Calculated properties

r2SCAN predicts that Pd4Cu in I4/m has a V/N of 14 A^3/atom. Measurements on Ga2Se2Te (I41md) find a volume of 28.26 Å³/atom (diffraction). PBEsol predicts that Ga₂Se₂Te in I4₁md has a V/N of 28 A^3/atom. MACE-MPA-0 (machine-learned potential) predicts that Pb₂Cd₃SeTe₄ in I4mm (at 1.5 GPa) has a V/N of 30 A^3/atom. r²SCAN+SOC gives Ti₆PtIn in Pm3̄ (at 1.5 GPa) a V/N of 17 A^3/atom. SevenNet-0 (machine-learned potential) predicts that CaPdAu in Imma has a V/N of 21 A^3/atom. PBEsol gives Ir₂InB in Cmcm a V/N of 14 A^3/atom. In the lab, unstrained InTe (Fm-3m) shows a volume of 29.22 Å³/atom (diffraction). PBEsol predicts that rock-salt InTe (+1% uniaxial strain along [110]) has a V/N of 29 A^3/atom. r²SCAN+rVV10 gives Si₉C₇ in R3m (at 1 GPa) a V/N of 11 A^3/atom. Experiment gives Si (Fd-3m) a volume of 20.02 Å³/atom (298 K, diffraction). HSE06 gives hexagonal diamond Si a V/N of 20 A^3/atom. PBEsol gives Mg₅ZrTa₃ in C2/m (C2/m order with 43% unlike pairs) a V/N of 20 A^3/atom. HSE06 predicts that rhombohedral DyOF has a V/N of 13 A^3/atom. r2SCAN predicts that Pb7STe6 in C2/m has a V/N of 34 A^3/atom.